Computed values

formula & space group & system & method & remark & result & lab value \\
\hline
Mg-Sc-Pt compound MgScPt & Cmcm & -4.5% biaxial strain in the (001) plane & MN12-SX & - & density of states within about 0.2 eV of the Fermi level 0.473 states/eV per atom & - \\
LuZnAl & Imma & - & r2SCAN+SOC & doubtful: the average over energy may be far from the value at the Fermi level itself, and can even change the other way & density of states within about 0.2 eV of the Fermi level 0.577 states/eV per atom & - \\
Hf3Si5 & P-62m & - & LDA & - & density of states within about 0.2 eV of the Fermi level 0.482 states/eV per atom & - \\
LaCuAs & P-6m2 & - & HSE06 & - & density of states within about 0.2 eV of the Fermi level 0.618 states/eV per atom; mean Fermi velocity 3.741 10⁵ m/s & - \\
Hf1 Se2 Sn1 Te2 & P$\bar{3}$m1 & -2.4% uniaxial strain along [0001] & rVV10 & - & density of states within about 0.2 eV of the Fermi level 0.200 states/eV per atom; energy relative to the unstrained cell 1.987 meV/atom; uniaxial stress, positive in tension -0.817 GPa & - \\
Ag1 Cu1 P1 S4 & I$\bar{4}$ & -1.5% biaxial strain in the (001) plane & LDA & - & density of states within about 0.2 eV of the Fermi level 0.813 states/eV per atom; energy relative to the unstrained cell 0.977 meV/atom; mean in-plane stress, positive in tension -0.202 GPa & - \\
Ta-Rh-Pt compound TaRhPt$_{2}$ & P4/mmm & - & SCAN & - & density of states within about 0.2 eV of the Fermi level 0.249 states/eV per atom; mean Fermi velocity 3.767 10⁵ m/s & - \\
Zr-Al-Ga compound ZrAl$_{2}$Ga & I4/mmm & - & HSE06 & - & density of states within about 0.2 eV of the Fermi level 0.238 states/eV per atom; mean Fermi velocity 8.648 10⁵ m/s & - \\
platinum silicide & Pm$\bar{3}$m & on the lattice of RuSi & TM & - & density of states within about 0.2 eV of the Fermi level 0.260 states/eV per atom; mean Fermi velocity 11.19 10⁵ m/s & - \\
Ru-Rh-Cd-Sn compound RuRhCdSn & F$\bar{4}$3m & on the lattice of RuRhZnSn & r2SCAN+rVV10 & - & density of states within about 0.2 eV of the Fermi level 0.290 states/eV per atom; mean Fermi velocity 7.722 10⁵ m/s & - \\
Ti-Co compound TiCo$_{7}$ & Fm$\bar{3}$m & on the lattice of TiRh7 & r2SCAN & doubtful & density of states within about 0.2 eV of the Fermi level 0.527 states/eV per atom; spin polarisation near the Fermi level -19.68 %; largest spin moment on one atom 2.008 μB & - \\
C2 In1 Si1 Ti4 & P$\bar{6}$m2 & - & HSE06 & - & density of states within about 0.2 eV of the Fermi level 0.293 states/eV per atom & - \\
magnesium titanium tin carbide (MgTi$_{4}$SnC$_{2}$) & P$\bar{6}$m2 & - & mBEEF & - & density of states within about 0.2 eV of the Fermi level 0.419 states/eV per atom & - \\
eta-AuSn4 & Ccce & +1.6% uniaxial strain along [100], other dimensions held & MVS & - & density of states within about 0.2 eV of the Fermi level 0.380 states/eV per atom & - \\
iridium monoboride & P6$_{3}$/mmc & - & HSEsol & - & density of states within about 0.2 eV of the Fermi level 0.112 states/eV per atom & - \\
Ta-Al compound Ta$_{8}$Al & I4/mmm & +1% biaxial strain in the (001) plane & PBEsol & - & density of states within about 0.2 eV of the Fermi level 1.063 states/eV per atom; energy relative to the unstrained cell 2.203 meV/atom; mean in-plane stress, positive in tension 1.934 GPa & - \\
Ba-Cd-Pt-Al compound BaCdPt$_{2}$Al & I$\bar{4}$m2 & - & r2SCAN+D3(BJ)-ATM & - & density of states within about 0.2 eV of the Fermi level 0.438 states/eV per atom & - \\
vanadium aluminum carbide MAX phase & - & -0.5% biaxial strain in the (10-10) plane & r2SCAN+D3(BJ)-ATM & - & density of states within about 0.2 eV of the Fermi level 0.529 states/eV per atom; energy relative to the unstrained cell 0.720 meV/atom; mean in-plane stress, positive in tension -2.089 GPa & - \\
rock-salt zinc telluride & Fm$\bar{3}$m & - & OFR2 & - & density of states within about 0.2 eV of the Fermi level 0.493 states/eV per atom; mean Fermi velocity 6.342 10⁵ m/s & - \\
hcp cobalt & - & +3% shear strain between [1-100] and [0001] & rMS-RPBEl & - & density of states within about 0.2 eV of the Fermi level 0.843 states/eV per atom; mean Fermi velocity 3.498 10⁵ m/s; spin polarisation near the Fermi level -66.48 %; largest spin moment on one atom 1.721 μB; energy relative to the unstrained cell 2.895 meV/atom; shear stress 2.880 GPa & unstrained Co (P63/mmc): ordered moment 1.71 μB (powder, for Co) \\
Zn-Ti compound ZnTi & P$\bar{6}$m2 & - & PBEsol & - & density of states within about 0.2 eV of the Fermi level 0.854 states/eV per atom; Drude plasma energy (mean over directions) 3.774 eV; Drude plasma energy (in the basal plane) 4.387 eV; Drude plasma energy (along c) 2.058 eV; resistivity times mean free path, ρλ (mean over directions) 12.17 10⁻¹⁶ Ω m²; resistivity times mean free path, ρλ (in the basal plane) 9.391 10⁻¹⁶ Ω m² & - \\
rhodium germanide (RhGe$_{2}$) & Fm$\bar{3}$m & - & r2SCAN & - & density of states within about 0.2 eV of the Fermi level 0.374 states/eV per atom; mean Fermi velocity 7.845 10⁵ m/s & - \\
calcium gold silicide (CaAu$_{2}$Si$_{2}$) & I4/mmm & on the lattice of CaAu2Ge2 & r2SCAN & - & density of states within about 0.2 eV of the Fermi level 0.282 states/eV per atom & - \\
niobium monosulfide & Cm & - & r2SCAN & - & density of states within about 0.2 eV of the Fermi level 0.249 states/eV per atom; mean Fermi velocity 2.331 10⁵ m/s & - \\
MAX-phase Zr$_{2}$InN & - & - & rev-vdW-DF2 & - & density of states within about 0.2 eV of the Fermi level 0.413 states/eV per atom & - \\
C1 N2 Nb3 & Amm2 & - & optB86b-vdW & - & density of states within about 0.2 eV of the Fermi level 0.258 states/eV per atom & - \\
C2 Mo1 Si1 & R3m & - & TASK & - & density of states within about 0.2 eV of the Fermi level 0.335 states/eV per atom; mean Fermi velocity 3.340 10⁵ m/s & - \\
lanthanum nickel silicide (LaNi$_{4}$Si) & Cmmm & - & HSE06 & - & density of states within about 0.2 eV of the Fermi level 0.428 states/eV per atom & - \\
Nb-Co-Ga compound NbCoGa$_{2}$ & P4/mmm & - & HSE12s & - & density of states within about 0.2 eV of the Fermi level 0.384 states/eV per atom; spin polarisation near the Fermi level -33.15 %; largest spin moment on one atom 1.913 μB & - \\
C1 Mo1 N1 Ti1 & Pmm2 & - & AM05 & - & density of states within about 0.2 eV of the Fermi level 0.677 states/eV per atom; mean Fermi velocity 2.460 10⁵ m/s & - \\
Rh-Ag-In compound Rh$_{2}$AgIn & P4/mmm & on the lattice of Rh2ZnIn & HSE03 & - & density of states within about 0.2 eV of the Fermi level 0.537 states/eV per atom; mean Fermi velocity 5.825 10⁵ m/s & - \\
Ta3VW4 & P4/mmm & - & LDA & - & density of states within about 0.2 eV of the Fermi level 0.688 states/eV per atom & - \\